potassium cadmium telluride (K2CdTe2) in Immm, no. 71 by HSE06 → calculated minimum direct band gap 1.30 eV
beta-SrCN2 in R-3m by HSE06 → ε_s 7.6
SrPtAs in P-6m2 by r2SCAN+rVV10 → net magnetic moment μ 0.00 μB/atom
potassium nickel phosphide (K2NiP2) in Cmcm, no. 63 by HSE06 → calculated minimum direct band gap 1.84 eV
Cs2HfO3 in Cmcm by r2SCAN+rVV10 (remark: without LO-TO splitting) → highest phonon wavenumber at q = 0 (without LO–TO splitting) 709 cm-1
rhombohedral lanthanum cobalt manganite by derived from r2SCAN+U and from harmonic phonons (PBEsol) → volumetric heat capacity at 298 K (PBEsol, harmonic approximation) 2.86 MJ/(m³·K)
WO2Br2 in Cc by r2SCAN → conduction-band effective mass 0.74 m_e
potassium hydrosulfide in P21/m, no. 11 by rev-vdW-DF2 → density ρ 1.77 g/cm³, E_hull (compound itself excluded from the hull) -119 meV/atom; vs observed: KHS (B22, R-3m): density 1.71 g/cm³
intermetallic BaPd2Al2 in I4/mmm, no. 139, wavelength: 633, thickness: 10 by PBEsol → chroma √(a*² + b*²) 21, solar absorption efficiency of a flat surface 29 %, T_vis (daylight, 10 nm thick film) 41 %, hyperbolic window width ΔE 0.00 eV, variation of reflectance R with polarisation at 633 nm 2 points
cesium lutetium oxide (CsLuO2) in R3, no. 146 by r2SCAN → density ρ 5.54 g/cm³; vs observed: CsLuO2 (phase not stated): density 7.8 g/cm³
intermetallic NaTlBi2 in Fm-3m, no. 225 by r2SCAN+rVV10 → density ρ 9.13 g/cm³, E_hull (compound itself excluded from the hull) 205 meV/atom, energy of cohesion 2.14 eV atom⁻¹, Fermi-level density of states 0.86 per eV per atom
sodium lithium antimonide (NaLi2Sb) in Imm2, no. 44 by HSE06 → calculated minimum direct band gap 1.45 eV
intermetallic SrCu2 in P6/mmm, no. 191 by phonons alone in r2SCAN, at 300 K → r2SCAN electron mean free path at 300 K 19.6 nm
barium iridium phosphide (BaIrP) in P213, no. 198 by PBEsol → ρ(300 K) 66.7 uOhm cm
CaI3(SCN) in P21, no. 4 by r2SCAN+rVV10 (remark: without LO-TO splitting) → highest phonon wavenumber at q = 0 (without LO–TO splitting) 2170 cm-1
Ho6BiSbO6 in Cm, no. 8 by r2SCAN → enthalpy of formation -3.13 eV atom⁻¹
BaP3 in P21/c by r2SCAN+rVV10 → cell volume per atom 25.0 Å³ per atom
intermetallic Mg5HgIn3Al in P4mm, no. 99 by r2SCAN → enthalpy of formation -0.11 eV atom⁻¹
lithium beryllium arsenide (LiBeAs) in P4/nmm, no. 129 by r2SCAN → electronic part of the relative permittivity at the r²SCAN level 8.10
KSbTe2 in P63/mmc, no. 194 by r2SCAN → ε_∞ 11.79
intermetallic LaZn2 in Imma, no. 74 by r2SCAN → cell volume per atom 22.1 Å³ per atom; vs observed: volume 23.00 Å³/atom (diffraction)
barium palladium antimonide (BaPd2Sb2) in I4/mmm, no. 139 by r2SCAN → solar absorption efficiency of a flat surface 48 %, −ε_1/ε_2 at 633 nm 0.11, R at 633 nm 50 %, T_vis (daylight, 10 nm thick film) 38 %, variation of reflectance R with polarisation at 633 nm 21 points
MgCl2 in P-31m, gap: HSE06, wavelength: 589, thickness: 500 by r2SCAN with independent particles and HSE06's gap → ion-clamped dielectric constant within the independent-particle approximation (IPA) 3.04
PtGeS in Pca21, no. 29 by r2SCAN, of the electrons alone, at long wavelengths → optical index n 3.977, optical anisotropy Δn 0.079